cubic SiO2 (space group Fd-3m) (-1.2% uniaxial strain parallel to [111]) was studied in Vashishta (force field) (remark: without LO-TO splitting), where its highest optical phonon frequency at Γ equals 575 cm^-1. In the lab, unstrained SiO2 (P42/mnm) shows a highest zone-centre phonon of 966.2 cm⁻¹ (Raman).
tetragonal ordered Sn0.25Si0.75 (space group P-4m2) was studied in DFT (PBEsol) (remark: without LO-TO splitting), where its highest optical phonon frequency at Γ equals 453 cm^-1.
Within GFN1-xTB (tight binding), PbSi5C2Ge4 (space group Pm) (remark: without LO-TO splitting) is found to have a highest optical phonon frequency at Γ of 724 cm^-1.
Within MACE-MPA-0 (machine-learned potential), CoNiAl2 (space group P4/mmm) (at 4 GPa) (remark: without LO-TO splitting) is found to have a highest optical phonon frequency at Γ of 389 cm^-1.
Within PET-OMat-S (machine-learned potential), monoclinic Ni3In3Sn2 (space group Pm) (remark: without LO-TO splitting) is found to have a highest optical phonon frequency at Γ of 214 cm^-1.
ScCu2GaO4 (space group P-3m1) was studied in DFT (PBE) (remark: without LO-TO splitting), where its highest optical phonon frequency at Γ equals 713 cm^-1.
tetragonal HfNbCN (space group P4/mmm) was studied in PET-MAD-S 1.6 (machine-learned potential) (remark: without LO-TO splitting), where its highest optical phonon frequency at Γ equals 596 cm^-1.
tetragonal Rb2BaZnF6 (space group P4/mmm) was studied in DFT (LDA) (remark: without LO-TO splitting), where its highest optical phonon frequency at Γ equals 599 cm^-1.
tetragonal Ba2PbSnO6 (space group P4/mmm) was studied in SevenNet-l3i5 (machine-learned potential) (remark: without LO-TO splitting), where its highest optical phonon frequency at Γ equals 593 cm^-1.
Within GFN1-xTB (tight binding), tetragonal ordered Ge0.9Si0.1 (space group I-4m2) (remark: without LO-TO splitting) is found to have a highest optical phonon frequency at Γ of 309 cm^-1.
Within PET-OMat-S (machine-learned potential), monoclinic PbSiCSn (space group Cm) (remark: without LO-TO splitting) is found to have a highest optical phonon frequency at Γ of 746 cm^-1.
hexagonal BN (space group P6_3/mmc) (+1% (0001) biaxial strain) was studied in rVV10 (remark: without LO-TO splitting), where its highest optical phonon frequency at Γ equals 1275 cm^-1. Measurements on unstrained BN (hexagonal, AA' stacking, P63/mmc) find a highest zone-centre phonon of 1366 cm⁻¹ (Raman spectroscopy).
monoclinic CdSbS2Br (space group C2/m) (-1.5% uniaxial strain parallel to [100]) was studied in DFT (r2SCAN) (remark: without LO-TO splitting), where its highest optical phonon frequency at Γ equals 323 cm^-1.
Within DFT (PBEsol), orthorhombic ordered Hf0.5Ti0.5O2 (space group Pmc2_1) (remark: without LO-TO splitting) is found to have a highest optical phonon frequency at Γ of 973 cm^-1.
cristobalite-like BPO4 (-0.5% uniaxial strain parallel to [110]) was studied in DFT (PBE) (remark: without LO-TO splitting), where its highest optical phonon frequency at Γ equals 1089 cm^-1.
KAgBr2 (space group P-3m1) was studied in DFT (PBEsol) (remark: without LO-TO splitting), where its highest optical phonon frequency at Γ equals 148 cm^-1.
LaGaTe2H2 (space group Pmm2) was studied in PET-MAD-S 1.6 (machine-learned potential) (remark: without LO-TO splitting), where its highest optical phonon frequency at Γ equals 1342 cm^-1.
monoclinic Hf3Zr4N7 (space group C2/m) was studied in PET-OMat-S (machine-learned potential) (remark: without LO-TO splitting), where its highest optical phonon frequency at Γ equals 507 cm^-1.
rhombohedral MgCrO2 (space group R-3m) was studied in PET-OMat-S (machine-learned potential) (remark: not the ground state; without LO-TO splitting), where its highest optical phonon frequency at Γ equals 507 cm^-1.
tetragonal AgI (space group P4/nmm) was studied in PBE+D3(BJ) (remark: without LO-TO splitting), where its highest optical phonon frequency at Γ equals 124 cm^-1. Experimentally, AgI (P63mc) has a highest zone-centre phonon of 112 cm⁻¹ (nanostructure, Raman scattering).
trigonal ordered Hg0.5Zn0.5S (space group P3m1) (-3.6% biaxial (0001) strain at constant perpendicular cell length) was studied in DFT (LDA) (remark: without LO-TO splitting), where its highest optical phonon frequency at Γ equals 382 cm^-1.
wurtzite InP (+1.6% uniaxial strain parallel to [1-100]) was studied in DFT (PBEsol) (remark: without LO-TO splitting), where its highest optical phonon frequency at Γ equals 324 cm^-1. As measured, unstrained InP (zinc blende (B3), F-43m) has a highest zone-centre phonon of 306.9 cm⁻¹ (confocal micro-Raman).
Within PBE+D3(BJ), trigonal ordered MgBr1.5I0.5 (space group P3m1) (+3% strain along [11-20], no Poisson relaxation) (remark: without LO-TO splitting) is found to have a highest optical phonon frequency at Γ of 313 cm^-1.
tetragonal Ti2CN (space group P4/mmm) (-1.6% uniaxial strain parallel to [100]) was studied in PET-MAD-S 1.6 (machine-learned potential) (remark: without LO-TO splitting), where its highest optical phonon frequency at Γ equals 572 cm^-1.